Computed values

[SevenNet-0 (machine-learned potential)] Sb2Se3, freestanding sheet, ε_biax = -2% in plane: E_strain = 2.561 meV/atom, mean in-plane 2D stress (positive = tensile) = -0.430 N/m
[r2SCAN meta-GGA] orthorhombic AuSi2N3 (space group #36), biaxially strained by +2.4% in the (100) plane, cell otherwise fixed (remark: doubtful): E_strain = 15.72 meV/atom
[r2SCAN meta-GGA] monoclinic Ta4Ru2N3 (space group #12), biaxially strained by +1.5% in the (001) plane, cell otherwise fixed: mean distance to the closest neighbouring atom = 2.132 Å, smallest first-neighbour distance of ruthenium = 2.200 Å, first-shell Ru bond distance (max.) = 2.254 Å
[DFT (PBEsol)] monoclinic ordered YSc0.5In0.25Ga0.25N2 (space group #8): V/N = 12.8 Å³ per atom
[TPSS] orthorhombic ZnB4Sn (space group #47): mean density of states in a window of roughly ±0.2 eV centred on EF = 0.208 states/eV per atom
[r²SCAN+rVV10] tetragonal ordered FeS0.25Te0.75 (space group #107), pressurized to 3 GPa: mean density of states in a window of roughly ±0.2 eV centred on EF = 0.570 states/eV per atom, DOS spin polarization near EF = 23.76 %, highest spin moment of any atom = 2.370 μ_B
[DFT (PBE)] monoclinic TiTaCr2N4 (space group #10), pressurized to 2.5 GPa: V/N = 9.4 Å³ per atom
[DFT (PBEsol)] hexagonal InAl3C3 (space group #187), [1-100] axis strained uniaxially by +1.5%: V/N = 13.6 Å³ per atom
[DFT (PBEsol)] NbVN2 (space group Pmm2), +2.25% biaxial strain in the (001) plane, other dimensions held: calculated band gap = 0.00 eV
[AM05] cubic Ru2FeSn (space group #225): elastic stiffness c12 = 176.9 GPa, elastic stiffness c44 = 117.5 GPa, highest spin moment of any atom = 3.054 μ_B, νH = 0.311, longitudinal acoustic velocity (polycrystalline average) = 5.746 km s⁻¹, vt (polycrystal) = 3.010 km s⁻¹ [experiment: ordered moment = 3.16 μB (for Fe, at 15 K, by neutron diffraction, on a powder)]
[DFT-LDA] W3AlC2 (space group P63/mmc), +0.75% biaxial strain in the (0001) plane: out-of-plane strain ε⊥ for the (0001) orientation = -0.693 %
[HSE06 hybrid DFT] tetragonal Pb2RuSnO6 (space group #123): net magnetization = 0.20 μ_B/atom
[DFT (PBEsol)] hexagonal TaTiN2 (space group #174): mean density of states in a window of roughly ±0.4 eV centred on EF = 0.382 states/eV per atom
[HSEsol] rhombohedral ordered Si0.5Ge0.5 (space group #166): calculated minimum direct energy gap = 0.994 eV
[HSE06 hybrid DFT] rhombohedral ordered Sc0.5In0.5N (space group #166), +3% biaxial strain parallel to (10-10): calculated minimum direct energy gap = 3.195 eV
[r2SCAN meta-GGA] alpha-Zr (space group #194), [11-20] axis strained uniaxially by +1%: calculated band gap = 0.00 eV [experiment: unstrained Zr (P63/mmc): band gap = 0 eV (a metal, no gap)]
[HSE06 hybrid DFT] hexagonal Al2NP (space group #187): calculated band gap = 1.18 eV
[DFT-LDA] In2Al2S3Se (space group Pm), -0.75% biaxial strain in the (010) plane (remark: doubtful): electron effective mass m* = 0.39 m0
[PET-MAD-S 1.6 (machine-learned potential)] hexagonal La2O3, [1-100] axis strained uniaxially by +2%: V/N = 16.4 Å³ per atom [experiment: unstrained La2O3 (Ia-3): volume = 18.62 Å³/atom (diffraction)]
[HSE06@PBE] orthorhombic PbZrO3 (space group #38): calculated minimum direct energy gap = 3.967 eV
[optB88-vdW] L12 WCo3: elastic stiffness c12 = 205.4 GPa, elastic stiffness c44 = 186.8 GPa, highest spin moment of any atom = 0.285 μ_B, νH = 0.271, longitudinal acoustic velocity (polycrystalline average) = 6.081 km s⁻¹, vt (polycrystal) = 3.410 km s⁻¹
[HSE06@PBE] monoclinic ordered In0.25Ga0.25Al0.5N (space group #6), -1% biaxial strain parallel to (001): calculated minimum direct energy gap = 2.755 eV
[r2SCAN meta-GGA] NbVCSi (space group R3m): mean density of states in a window of roughly ±0.2 eV centred on EF = 0.902 states/eV per atom, mean Fermi velocity ⟨vF⟩ = 3.526 10⁵ m/s
[DFT (PBEsol)] tetragonal VO2 (space group #139), (001)-layered antiferromagnetic order: calculated band gap = 0.00 eV [experiment: VO2 (monoclinic): band gap = 0.7 eV (semiconducting phase below 67 C)]